Simulation summary

Q: What does MACE-MPA-0+D3(BJ) (machine-learned potential) give for AlSc4InN6 in C2/m?
A: The bulk modulus is 219 GPa.

Q: What does rSCAN give for ordered AlSb0.25As0.75 in P-43m?
A: The bulk modulus is 70 GPa.

Q: What does LDA give for fcc Cu (remark: doubtful)?
A: The bulk modulus is 201 GPa.
As measured, it has a bulk modulus of 140 GPa (fcc).

Task: estimate the PET-OMat-S+D3(BJ) (machine-learned potential) result for ordered Na0.5Li2.5Sb in P3m1.
Answer: bulk modulus 29 GPa

Task: estimate the PET-MAD-S 1.6 (machine-learned potential) result for ordered Sr0.5Ba0.5F2 in P4/mmm.
Answer: bulk modulus 66 GPa

Task: estimate the PET-MAD-S 1.6 (machine-learned potential) result for Ta5Nb in P2/m.
Answer: bulk modulus 130 GPa

Task: estimate the PET-OMat-S (machine-learned potential) result for Ti7NiSi8 in Pm.
Answer: bulk modulus 142 GPa

Task: estimate the MACE-MPA-0+D3(BJ) (machine-learned potential) result for ordered WS1.5Te0.5 in Imm2.
Answer: bulk modulus 58 GPa

Q: What does MACE-MPA-0 (machine-learned potential) give for ordered Ta0.5Nb0.5P in P3m1?
A: The bulk modulus is 156 GPa.

Task: estimate the MACE-MPA-0 (machine-learned potential) result for InGaNSb in Pmm2 (remark: doubtful: it relaxed to a cell whose proportions differ from the given one's by over 8%).
Answer: bulk modulus 57 GPa

Q: What does r2SCAN give for rock-salt SnTe?
A: The bulk modulus is 44 GPa.
Measurements on SnTe (Fm-3m) find a bulk modulus of 43.5 GPa (cubic, 300 K).

Q: What does GFN1-xTB (tight binding) give for HfSi5N8 in R-3m?
A: The bulk modulus is 223 GPa.

Task: estimate the PBEsol result for MgScSe2I in P2/m.
Answer: bulk modulus 31 GPa

Task: estimate the PET-OMat-S (machine-learned potential) result for wurtzite InSb.
Answer: bulk modulus 40 GPa
In experiments on InSb (F-43m), the bulk modulus is 46.9 GPa (298 K, adiabatic).

Q: What does PET-OMAD-S (machine-learned potential) give for Sc3Si2Cl in P-3m1?
A: The bulk modulus is 61 GPa.

Q: What does Stillinger-Weber (force field) give for ordered Hg0.5Zn0.5Se in P3m1?
A: The bulk modulus is 59 GPa.

Task: estimate the MACE-MPA-0 (machine-learned potential) result for Sb in Im-3m.
Answer: bulk modulus 64 GPa
In the lab, Sb (R-3m) shows a bulk modulus of 42 GPa (298 K).

Q: What does LDA give for ordered Si0.5Ge0.125Sn0.375 in P2?
A: The bulk modulus is 69 GPa.

Task: estimate the SevenNet-l3i5+D3(BJ) (machine-learned potential) result for ordered Na0.75Li0.25Br0.25Cl0.75 in Ima2.
Answer: bulk modulus 20 GPa

Task: estimate the PET-MAD-S 1.6 (machine-learned potential) result for Ga3Al2N2As3 in Imm2.
Answer: bulk modulus 96 GPa

Task: estimate the MACE-MPA-0 (machine-learned potential) result for fcc Sc.
Answer: bulk modulus 49 GPa
Experiment gives Sc (hcp, P63/mmc) a bulk modulus of 54.6 GPa.

Q: What does SevenNet-l3i5 (machine-learned potential) give for IrNi3Si4 in Pm?
A: The bulk modulus is 179 GPa.

Q: What does PBEsol give for InAl2P3 in P3m1?
A: The bulk modulus is 80 GPa.

Q: What does r2SCAN give for wurtzite ZnS in P63mc?
A: The bulk modulus is 80 GPa.
Measurements on it find a bulk modulus of 80 GPa (energy-dispersive x-ray diffraction in a diamond anvil cell).